DFT results

Compound & Symmetry & System & Functional & Remark & Highest optical phonon frequency at Γ [cm-1] & observed \\
\hline
ScGe3 & No. 194 & - & PET-OMat-S (machine-learned potential) & without LO-TO splitting & 238 & - \\
Ba2SrSn3O9 & No. 65 & - & SevenNet-l3i5 (machine-learned potential) & without LO-TO splitting & 691 & - \\
Ti4GaC2Se & No. 187 & - & MACE-MPA-0 (machine-learned potential) & without LO-TO splitting & 506 & - \\
orthorhombic SiSe2 & No. 72 & -1.5% (001) biaxial strain & LDA & without LO-TO splitting & 501 & unstrained SiSe2 (bulk chain structure of edge-sharing tetrahedra, Ibam): highest zone-centre phonon 515 cm⁻¹ (Raman) \\
SrFe2Ga5 & No. 71 & - & r²SCAN & doubtful; without LO-TO splitting & 311 & - \\
PN2F5 & No. 1 & - & PET-MAD-S 1.6+D3(BJ) (machine-learned potential) & without LO-TO splitting & 2435 & - \\
BaCr2O5 & Pmmn & - & r²SCAN & without LO-TO splitting & 897 & - \\
ordered Cd0.5Zn0.5S & No. 115 & - & PBEsol & without LO-TO splitting & 314 & - \\